monoclinic Sr4AlNbO8 in C2/m | PBE | harmonic average of the effective mass of holes over crystal directions: 3.053 m0 | modulus of rigidity (Hill average): 71.40 GPa | VRH-averaged elastic modulus E: 178.9 GPa
monoclinic TaVSi4 in P2, +1% biaxial strain in the (100) plane | r2SCAN | density of states N(E) averaged over approximately E_F ± 0.4 eV: 0.367 states/eV per atom
B2 NiAl in Pm-3m, +1.5% shear strain between [110] and [001] | PBE | density of states N(E) averaged over approximately E_F ± 0.2 eV: 0.417 states/eV per atom | average band velocity magnitude at E_F: 7.280 10⁵ m/s | strain energy: 0.967 meV atom⁻¹ | shearing stress: 1.729 GPa
Sc3InGaN5 in Cm | LDA | theoretical band gap: 0.98 eV
zinc-blende Si0.5Ge0.5, +1.8% shear strain between [110] and [001] | r2SCAN | static dielectric constant κ: 13.0
monoclinic Mg4ZrTiO8 in C2/m | rigid-ion Morse (force field) | lowest optical phonon frequency at Γ (imaginary shown as negative): 154.6 cm-1
rhombohedral TiHfCN in R3m | AM05 | density of states N(E) averaged over approximately E_F ± 0.2 eV: 0.311 states/eV per atom | average band velocity magnitude at E_F: 6.457 10⁵ m/s
TiSnS4, sheet, +3% uniaxial strain along a shortest lattice vector, other dimensions held | revPBE | theoretical band gap: 0.24 eV
cubic ordered Al0.25In0.75P in P-43m | GW (G0W0@PBE) | theoretical band gap: 1.85 eV [observed: Al0.25In0.75P (alloy, P63mc): band gap 2.05 eV (nanostructure, 300 K, cathodoluminescence)]
cubic ordered Al0.75In0.25P in P-43m, +1% uniaxial strain along [001], other dimensions held | GFN1-xTB (tight binding) | lowest optical phonon frequency at Γ (imaginary shown as negative): 80.03 cm-1
Hg4Se3S in P-43m | PBEsol | mass per unit volume: 7.895 g cm⁻³ | avg. NN distance r_NN: 2.603 angstrom | length of lattice vector a: 6.085 angstrom | mean distance between the mercury site and the 4 closest atoms: 2.636 angstrom
trigonal Zr4Fe6AlSb in P-3m1, no spin | PBEsol | density of states N(E) averaged over approximately E_F ± 0.4 eV: 1.452 states/eV per atom | ΔE relative to the FM-initialized calculation: 200.3 meV per Fe atom